{"compound": "hcp Hf", "space_group": "P63/mmc", "system": "+1% (10-10) biaxial strain, out-of-plane dimension fixed", "method": "HSE06", "calculated electronic band gap [eV]": 0.00, "lab value": "unstrained Hf (P63/mmc): band gap = 0 eV (a metal, no gap)"}
{"compound": "monoclinic TeS2", "space_group": "C2", "method": "evGW0@r2SCAN", "calculated electronic band gap [eV]": 2.28}
{"compound": "tetragonal CdZn2S2Se", "space_group": "I-4m2", "system": "at 2 GPa", "method": "HSEsol", "calculated electronic band gap [eV]": 2.38}
{"compound": "orthorhombic scandium titanium nitride (Sc2TiN2)", "space_group": "Immm", "method": "HISS", "calculated electronic band gap [eV]": 0.00}
{"compound": "hexagonal MoSeTe", "space_group": "P63mc", "method": "rVV10", "calculated electronic band gap [eV]": 0.00}
{"compound": "tetragonal ordered Mg0.5Zn0.5BeS2", "space_group": "P-42m", "method": "r2SCAN+D3(BJ)-ATM", "calculated electronic band gap [eV]": 3.65}
{"compound": "irarsite (IrAsS)", "space_group": "P213", "method": "PBE0", "calculated electronic band gap [eV]": 3.37}
{"compound": "tetragonal indium gallium fluoride (In2GaF5)", "space_group": "I4mm", "system": "+1% [110] uniaxial strain", "method": "DD-RSH-CAM", "calculated electronic band gap [eV]": 4.55}